Simulation summary

According to GGA-PBE, cubic SRO has a net magnetization of 0.33 μB per atom. Experiment gives SrRuO3 (orthorhombic distorted perovskite (GdFeO3 type), Pnma) a saturation moment per atom of 0.28 μB (high-field magnetization).